Computed values

## MoNbSe2Te2 (P3m1)
rev-vdW-DF2 results
formation energy from the elements: -0.54 eV atom⁻¹

## BaSrZr2O6 (Imm2), under 20 GPa pressure
r2SCAN meta-GGA results
lattice parameter a: 5.674 angstrom
theoretical density: 6.429 g/cc
average nearest-neighbour interatomic distance: 2.126 angstrom
mean Zr-site bond distance (CN = 6): 2.043 angstrom

## K2TaNbO6 (P4mm)
r2SCAN meta-GGA results
lattice parameter a: 3.983 angstrom
length of lattice vector c: 8.086 angstrom
theoretical density: 5.800 g/cc
average nearest-neighbour interatomic distance: 2.109 angstrom

## Hf4Ru2BN (P-3m1)
MACE-MPA-0 (machine-learned potential) results
volume: 15.4 Å³/atom

## Au2InSnSb2 (R3m), -1.5% uniaxial deformation along [0001]
DFT (PBE) results
density of states N(E) averaged over approximately E_F ± 0.2 eV: 0.418 states/eV per atom
energy relative to the unstrained structure: 0.120 meV per atom
longitudinal stress in uniaxial tension (+) or compression (−): -0.177 GPa

## TaZr2C3 (P-6m2)
SevenNet-l3i5 (machine-learned potential) results
volume: 14.8 Å³/atom

## In4Al2P3As3 (P3m1)
SevenNet-l3i5 (machine-learned potential) results
polycrystalline shear modulus in the Voigt-Reuss-Hill approximation: 29.93 GPa
modulus of elasticity (Hill average): 76.84 GPa
elastic stiffness constant C11: 102.3 GPa
elastic stiffness constant C12: 39.06 GPa
elastic stiffness constant C13: 35.19 GPa
elastic stiffness constant C33: 109.6 GPa

## LaAuGa3 (I-4m2)
DFT (PBEsol) results
density of states N(E) averaged over approximately E_F ± 0.2 eV: 0.259 states/eV per atom

## elemental phosphorus (Cmce), (010)-plane biaxial strain: -0.5%
TPSS results
density of states N(E) averaged over approximately E_F ± 0.2 eV: 0.038 states/eV per atom

## Hg2ZnS2Se (I-4m2)
PET-OMAD-S (machine-learned potential) results
remark: without LO-TO splitting
highest phonon wavenumber at q = 0 (without LO–TO splitting): 277 cm-1

## MoSb2 (Pnnm)
DFT-LDA results
density of states N(E) averaged over approximately E_F ± 0.2 eV: 0.778 states/eV per atom

## Sn2SeTe3 (Pm)
PW91 results
volume: 33.1 Å³/atom

## B2NP (P-6m2), under 4.5 GPa pressure
HSE06@PBE results
calculated energy gap: 0.64 eV

## PtCo2NiSi8 (R3m)
DFT (PBE) results
density of states N(E) averaged over approximately E_F ± 0.4 eV: 0.233 states/eV per atom

## thortveitite-type indium digermanate
DFT (PBE) results
CBM effective mass: 0.24 m0

## Na2Mg2CSe (Pmm2)
PW91 results
density of states N(E) averaged over approximately E_F ± 0.2 eV: 0.070 states/eV per atom

## In2AlN2Sb (Pm)
DFT (PBEsol) results
formation energy from the elements: -0.10 eV atom⁻¹

## K2NiF4 (I4/mmm), +1.5% shear strain between [100] and [001]
mBJ results
calculated energy gap: 6.54 eV

## ordered Si0.5Ge0.5 (Pm), under uniaxial strain of -3% in the [001] direction, other dimensions fixed
DFT (PBEsol) results
remark: without LO-TO splitting
highest phonon wavenumber at q = 0 (without LO–TO splitting): 490 cm-1
experimental value: Si0.5Ge0.5 (diamond-type random alloy, Fd-3m): highest zone-centre phonon = 490 cm⁻¹ (film, 300 K, Raman scattering)

## ordered Sc0.8Al0.2N (Immm), (001)-plane biaxial strain: +1.5%
r2SCAN meta-GGA results
longest Al–neighbour distance in the first coordination sphere: 2.263 angstrom
out-of-plane strain ε_⊥ for the (001) orientation: -0.605 %

## CdPbSe2 (P-6m2)
revTPSS results
remark: doubtful: it includes the strain energy of another functional's geometry
formation energy from the elements: -0.28 eV atom⁻¹

## InGa3Al2N6 (P3m1), (0001)-plane biaxial strain: +2.25%
PBE+D3 results
calculated smallest valence-to-conduction band gap at the same k-point: 1.115 eV

## Bi6Te5Se (P3m1), -3% biaxial strain in the (0001) plane
PBE+D3(BJ) results
volume: 32.0 Å³/atom

## zinc tin trioxide (C2/m), -1% uniaxial deformation along [010]
DFT (PBEsol) results
CBM effective mass: 0.17 m0